Simulation summary

Crystal & Space group & System & Method & Remark & Magnetic moment [μ_B/atom] & measured \\
\hline
ZnNi2Br6 & P-31m & on the lattice of CdNi2Br6 & DD-r2SCANH & - & 0.44 & - \\
Pr$_2$O$_2$S & P-3m1 & - & HSE06 & - & 0.80 & - \\
CaIrO3-type MnGeO$_3$ & - & - & vdW-DF-cx & not the ground state & 1.00 & - \\
Cd$_3$MnMg$_4$S$_4$Te$_4$ & Cm & - & r2SCAN & - & 0.31 & - \\
Ti4Mn3Pd & P4/mmm & - & TASK & doubtful & 0.41 & - \\
AlCr$_2$TiC$_2$ & P6$_3$/mmc & -2% uniaxial strain along [0001] & r2SCAN & - & 0.49 & - \\
Ir$_3$MnNb$_2$ & Cmmm & spins parallel & r2SCAN & - & 0.32 & - \\
Ga$_2$Nb$_2$Fe & P4/mbm & - & optB88-vdW & - & 0.42 & - \\
VSr$_2$O$_3$ & C2/m & - & HSE06 & - & 0.00 & - \\
MnB$_2$ & P6/mmm & -1.2% uniaxial strain along [0001] & r2SCAN & - & 0.00 & unstrained MnB2 (AlB2 type, P6/mmm): saturation moment per atom = 0.0833 μB (bulk magnetic measurements) \\
Heusler Au$_2$MnIn & - & on the lattice of MgMnAu2 & PBEsol & - & 0.95 & - \\
CuCo$_7$ & Imm2 & - & r2SCAN & - & 1.57 & - \\
Cu$_2$Gd & Imma & +1.5% biaxial strain in the (001) plane & HSEsol & - & 2.47 & - \\
Au$_2$Ni$_7$ & P-31m & - & PBEsol+SOC & - & 0.43 & - \\
CuCo$_2$CrN & P4/mmm & - & PBEsol & - & 0.75 & - \\
BiCeTe & P4/nmm & - & PBEsol & - & 0.23 & - \\
H$_4$MnSb$_3$NS$_6$ & R3 & on the lattice of H4MnAs3NS6 & PBEsol & - & 0.33 & - \\
Sn$_2$Fe$_3$ & R-3m & - & r2SCAN & - & 1.38 & net moment = 1.18 μB/atom (roughly, at 5 K) \\
LiMgFeO3 & Imm2 & -0.75% uniaxial strain along [001] & r2SCAN & - & 0.00 & - \\
Al$_2$CoIr$_2$MoTi$_2$ & P-4m2 & - & r2SCAN & doubtful & 0.05 & - \\
Tl2FeSe2 & Ibam & on the lattice of K2FeSe2 & HSE06 & - & 0.80 & - \\
rhombohedral ErOF & - & - & LDA (VWN) & - & 1.00 & - \\
VMnKF$_6$ & P312 & -1% biaxial strain in the (0001) plane & HSE06 & - & 0.78 & - \\
Hf$_3$VS$_4$Te$_4$ & P3m1 & - & HSE06 & - & 0.14 & - \\